Computed values

TiPdNiGa (F-43m, no. 216) / M06-SX / volume: 14 A^3/atom
Rb2ZrCl6 (R-3) / rVV10 / volume: 28 A^3/atom; vs measured: Rb2ZrCl6 (Fm-3m): volume = 29.29 Å³/atom (diffraction)
Y3AuAl3Ge2 (P-62m, no. 189) / DFT-PBEsol / volume: 20 A^3/atom
Ga4P3As (P3m1, no. 156) / DFT-r2SCAN / volume: 21 A^3/atom
NbZrCN (R3m, no. 160) / DFT-PBEsol / volume: 11 A^3/atom
zinc blende BeSe, at 10 GPa / PBEsol+D3(BJ) / volume: 15 A^3/atom
SrZn2F6 (P-31m), +1% uniaxial strain along [1-100] / PET-MAD-S 1.6 (machine-learned potential) / volume: 14 A^3/atom
SnGe3O8 (Immm, no. 71) / DFT-PBEsol / volume: 10 A^3/atom